As measured, Cr (Im-3m) has a volume of 11.99 Å³/atom (diffraction).
Task: estimate the SevenNet-l3i5 (machine-learned potential) result for Cr (space group Im-3m).
Answer: cell volume per atom 12 A^3/atom

Experiment gives Be (P63/mmc) a volume of 8.11 Å³/atom (diffraction).
Task: estimate the DFT-PBE result for Be (space group P6_3/mmc).
Answer: cell volume per atom 8 A^3/atom